formula	space group	system	functional	remark	result	measured
pyrite FeS2	Pa-3	-	HSE06, on r2SCAN's cells	-	HSE06 gap's slope with pressure -19.3 meV per GPa	-
chalcopyrite-type LiPN2	-	-	HSE06 hybrid DFT	-	calculated band gap 5.1 eV	-
K4V7SbO20	Pc	-	r2SCAN+U	-	formation energy -2.4 eV/atom	-
CsV2O5	P4/n	-	r2SCAN+U	-	volume 20 Å³/atom	CsV2O5 (P21/c): volume 16.89 Å³/atom (diffraction)
YNiTeO6	P-31c	-	r2SCAN meta-GGA	the magnetic order is undecided	largest atomic moment 0.85 μB; magnetisation 0.11 T; lead of parallel spins over the best other order 0.0 meV per magnetic atom	-
calcium metagermanate (CaGeO3)	R-3	-	HSE06 hybrid DFT	-	volume 12 Å³/atom	CaGeO3 (Pnma): volume 10.32 Å³/atom (diffraction)
CoC4N3	R-3c	-	r2SCAN meta-GGA	-	density 2.86 g/cm³; energy above competing phases 585 meV/atom; cohesive energy 5.61 eV/atom	-
Na6PbO5 (sodium lead oxide)	I4mm	-	HSE06 hybrid DFT	-	formation energy -1.3 eV/atom	-
YCuOSe	P4/nmm	-	r2SCANh	-	formation energy -2.2 eV/atom	-
RbPaSe3 (rubidium protactinium selenide)	Pnma	-	r2SCAN+rVV10	-	density 5.76 g/cm³; energy above competing phases 18 meV/atom; cohesive energy 4.73 eV/atom	-
NaIrS2 (sodium iridium sulfide)	R-3m	-	HSE06 hybrid DFT	-	calculated least direct gap 2.29 eV	-
LiNaSi3O7	C2221	gap: HSE06, wavelength: 589, thickness: 500	r2SCAN with independent particles and HSE06's gap, at long wavelengths	-	long-wave refractive index by independent particles 1.52; long-wave birefringence by independent particles 0.003	-
RaCu2SnTe4 (radium copper tin telluride)	I222	-	HSE06 hybrid DFT	-	calculated band gap 0.7 eV	-
Tl2SrTa2O7 (thallium strontium tantalum oxide)	I4/mmm	-	r2SCAN+rVV10	-	density 9.03 g/cm³; cohesive energy 6.31 eV/atom	-
SrV2H6	Fd-3m	-	r2SCAN meta-GGA	-	density 3.68 g/cm³; energy above competing phases 4 meV/atom; cohesive energy 3.22 eV/atom	-
Cs2PdBr4	I4/mmm	-	r2SCAN meta-GGA	-	volume 43 Å³/atom	-
FeCoPt2 intermetallic	P4/mmm	-	r2SCAN+rVV10	-	formation energy -0.3 eV/atom	-
KMgNiF7 (potassium magnesium nickel fluoride)	C2/m	-	r2SCAN meta-GGA	-	volume 12 Å³/atom	-
gallium orthotantalate (GaTaO4)	I41md	-	r2SCAN meta-GGA	-	electronic permittivity by r2SCAN 4.70	-
Re2Os2N (rhenium osmium nitride)	P63/mmc	-	r2SCAN meta-GGA	-	bulk modulus 420 GPa	-
Li4PdO3 (lithium palladium oxide)	Pmmm	-	r2SCAN meta-GGA	-	volume 9 Å³/atom	-
dichlorine hexaoxide ((ClO2)ClO4)	P1	-	r2SCAN+rVV10	-	density 2.37 g/cm³; energy above competing phases 223 meV/atom; cohesive energy 2.35 eV/atom	-
tungstyl chloride (WO2Cl2)	Pnma	-	DFT (PBE)	-	formation energy -1.6 eV/atom	WO2Cl2 (phase not stated): formation enthalpy -187.2 kcal/mol
CsTiNbO5 (cesium titanium niobium oxide)	Pnma	-	r2SCAN+rVV10	-	volume 15 Å³/atom	-